Calculated properties

r2SCAN run on tetragonal VHfO₄ (P4/nmm) finished: net magnetization = 0.17 Bohr magnetons per atom
r2SCAN+rVV10 run on monoclinic MoVPtS₆ (Cm) finished: volume = 17.8 Å³/atom
LDA run on monoclinic AlB₂N₃ (Cm), at a pressure of 4.5 GPa (remark: doubtful) finished: hole conductivity effective mass (directional harmonic mean) = 1.067 mₑ
r2SCAN run on trigonal NbMoTiO₆ (P3̄1c) (remark: not the ground state) finished: largest atomic spin magnetic moment = 2.358 Bohr magnetons
PBEsol+DMFT run on TiFe4Zn (F-43m), +0.8% biaxial strain in the (110) plane finished: maximum dynamically screened moment of a d shell in the paramagnetic state = 0.958 Bohr magnetons, highest instantaneous on-site magnetic moment of the d electrons = 1.974 Bohr magnetons, effective mass enhancement = 2.354
OFR2 run on cubic Cu₇Nb (Fm3̄m) (remark: doubtful: a missing or small moment may come from starting with too little spin, or none) finished: electronic density of states near the Fermi level (within about 0.2 eV) = 0.993 states/eV per atom, largest atomic spin magnetic moment = 0.000 Bohr magnetons
TPSS run on tetragonal boron phosphide (BP) (P4₂/mnm) finished: calculated direct band gap = 1.489 eV; vs expt.: BP (F-43m): smallest direct gap 4.25 eV (film, photo- and electroreflectance)
PBEsol run on tetragonal CdNi₆Ta (P4/mmm), (001) plane strained biaxially by -1% finished: electronic density of states near the Fermi level (within about 0.2 eV) = 0.819 states/eV per atom, strain energy per atom = 2.120 meV atom⁻¹, average in-plane stress (σ_xx + σ_yy)/2 (tensile > 0) = -2.697 GPa
PBEsol run on rhombohedral FeY₈Sb₃Te₄ (R3̄m) finished: electronic density of states near the Fermi level (within about 0.4 eV) = 0.556 states/eV per atom
PBEsol run on Mo2As3 (C2/m), -0.8% biaxial strain in the (001) plane finished: calculated energy band gap = 0.00 eV
r2SCAN+D3(BJ) run on orthorhombic GeH₃Br (Cmc2₁) (remark: doubtful) finished: hole conductivity effective mass (directional harmonic mean) = 1.255 mₑ
vdW-DF3-opt2 run on cubic HgCs (Pm3̄m) finished: enthalpy of formation = -0.25 eV per atom